First-principles data

ZrNbCN (space group R3m) was studied in DFT (PBE), where its volume equals 11.8 Å³ per atom.
Within DFT (PBE), Li6SnWS8 (space group P-42m) (on the lattice of Li6GeWS8) is found to have a mean distance to the nearest neighbour of 2.371 Å and a mean distance from the Sn site to its 4 nearest neighbours of 2.407 Å.
silica (SiO2) (space group #141) (uniaxially strained by -0.8% along [100]) was studied in BKS (force field), where its volume equals 8.2 Å³ per atom. As measured, unstrained SiO2 (P3121) has a volume of 12.58 Å³/atom (diffraction).
Within PBE+D3(BJ), GaP (space group F-43m) (on the lattice of GaAs) is found to have a Poisson's ratio (Hill average) of 0.117, a longitudinal speed of sound in a polycrystal of 5.355 km/s, a transverse speed of sound in a polycrystal of 3.527 km/s and an elastic Debye temperature of 404.9 K. In experiments on unstrained GaP (F-43m), the longitudinal speed of sound is 6.32 km/s (298 K) and the transverse speed of sound is 3.75 km/s. In experiments on unstrained GaP (zincblende, F-43m), the Poisson's ratio is 0.307 and the Debye temperature is 456 K.
calcium-ferrite-type CaCo2O4 (uniaxially strained by +1% along [100]) was studied in hybrid DFT (HSE06), where its calculated smallest direct gap equals 3.492 eV.
A sheet of CoCl2 (+1% uniaxial strain along a shortest lattice vector) was studied in WC, where its magnetic moment equals 1.00 μB per atom.
Within PW91, Nb3Mo3PtAl intermetallic (space group #25) (uniaxially strained by -1% along [100]) is found to have a calculated band gap of 0.00 eV.
Within RPBE, BeMg3S3Se (space group #160) is found to have a formation energy of -1.14 eV per atom.
Ti2Hf2VN5 (space group I4mm) was studied in LAK (remark: doubtful: it includes the strain energy of another functional's geometry), where its formation energy equals -1.68 eV per atom.
Within rev-vdW-DF2, ZnCdSe2 (zinc cadmium selenide) (space group #99) is found to have a density of 5.473 g/cm³, a mean distance to the nearest neighbour of 2.616 Å, a lattice constant a of 5.122 Å, a lattice constant c of 3.883 Å and a mean distance from the Zn site to its 4 nearest neighbours of 2.575 Å.
Within Tersoff (force field), SiGe (space group #6) is found to have a volume of 21.3 Å³ per atom.
β-tin Si (space group I41/amd) was studied in WC, where its density of states within about 0.2 eV of the Fermi level equals 0.357 states/eV per atom and its mean Fermi velocity equals 12.47 10⁵ m/s.
Within DFT (PBEsol), AuInTe2 (gold indium telluride) (space group #156) is found to have a formation energy of -0.14 eV per atom.
Within DFT (PBEsol), RuBiFe2O6 (ruthenium bismuth iron oxide) (space group #146) (remark: doubtful) is found to have a density of 7.615 g/cm³, a mean distance to the nearest neighbour of 1.978 Å, a lattice constant a of 5.284 Å, a lattice constant c of 14.01 Å and a mean distance from the Ru site to its 6 nearest neighbours of 2.019 Å.
Within PBE+U, Sr2CoAl3O8 (strontium cobalt aluminum oxide) (space group #4) is found to have a largest spin moment on one atom of 3.040 μB.
Within DFT (LDA), Zn3SeTe2 (space group #119) (uniaxially strained by +1.2% along [001]) is found to have an electron effective mass of 0.07 electron masses.
ScZnAlO4 (space group R3m) (+1.5% biaxial strain in the (0001) plane, other dimensions held) was studied in PET-OMat-S (machine-learned potential), where its energy relative to the unstrained cell equals 5.807 meV/atom and its mean in-plane stress, positive in tension equals 5.387 GPa.
Sr2MoCrO6 (strontium molybdenum chromium oxide) (space group #123) was studied in PBEsol+U (remark: not the ground state), where its magnetic moment equals 0.37 μB per atom.
CuSnZn2O4 (copper tin zinc oxide) (space group #12) (-1.5% (001) biaxial strain) was studied in DFT (PBE), where its lattice constant a equals 11.57 Å, its lattice constant b equals 3.250 Å, its lattice constant c equals 6.296 Å, its density equals 5.996 g/cm³, its mean distance to the nearest neighbour equals 1.956 Å and its shortest distance from Sn to its first shell of neighbours equals 2.123 Å.
NiLiSe2S2 (space group #10) was studied in DFT (PBEsol), where its mean distance from the Li site to its 6 nearest neighbours equals 2.568 Å.
Ba4PbTi5O15 (space group P4/mmm) was studied in WC (remark: doubtful: it includes the strain energy of another functional's geometry), where its formation energy equals -3.01 eV per atom.
Mg2Cd2S3Se (space group #65) was studied in DFT (PBE) (remark: without LO-TO splitting), where its highest zone-center phonon equals 284 cm⁻¹.
PbSiCSn (space group #156) was studied in DFT (r2SCAN), where its density of states within about 0.4 eV of the Fermi level equals 0.341 states/eV per atom.
Within RPBE, TaPtS4 (tantalum platinum sulfide) (space group #10) is found to have a density of states within about 0.2 eV of the Fermi level of 0.573 states/eV per atom.